Calculated properties

Task: estimate the MACE-MPA-0 (machine-learned potential) result for In3B2P3As2 (Imm2, orthorhombic).
Answer: volume per atom 20.9 Å3/atom

Task: estimate the PBEsol result for barium niobium fluoride (BaNb2F6) (P-31m, trigonal).
Answer: volume per atom 14.8 Å3/atom

Task: estimate the AM05 result for Rh2AgIn3 intermetallic (P4/mmm, tetragonal).
Answer: volume per atom 17.2 Å3/atom

Q: What does HSE12s give for SnSi4C (Cm, monoclinic)?
A: The volume per atom is 18.5 Å3/atom.

Task: estimate the SevenNet-0 (machine-learned potential) result for ScTaO4 (I41md).
Answer: volume per atom 12.2 Å3/atom

Q: What does r2SCAN+D3(BJ) give for ordered SrTe0.25Se0.75 (Pmmm, orthorhombic)?
A: The volume per atom is 32.0 Å3/atom.

Q: What does MACE-MPA-0+D3(BJ) (machine-learned potential) give for CeOHI (R-3m, rhombohedral)?
A: The volume per atom is 18.9 Å3/atom.

Task: estimate the PBEsol result for dicalcium cuprate (Immm, orthorhombic) (-3% uniaxial strain along [100]).
Answer: volume per atom 11.9 Å3/atom
Experiment gives unstrained Ca2CuO3 (Immm) a volume of 12.56 Å³/atom (diffraction).

Q: What does HISS+SOC give for PtNiCuAl2 (Cm)?
A: The volume per atom is 14.4 Å3/atom.

Q: What does r²SCAN give for gold copper tin antimonide (Au2Cu2SnSb) (I4mm, tetragonal) (+2% biaxial strain in the (001) plane)?
A: The volume per atom is 18.8 Å3/atom.

Task: estimate the r²SCAN result for rubidium iridium selenide (RbIrSe2) (P-3m1, trigonal).
Answer: volume per atom 24.5 Å3/atom

Task: estimate the r2SCANh result for ordered In0.75Al0.25Sb (Pmm2, orthorhombic).
Answer: volume per atom 33.3 Å3/atom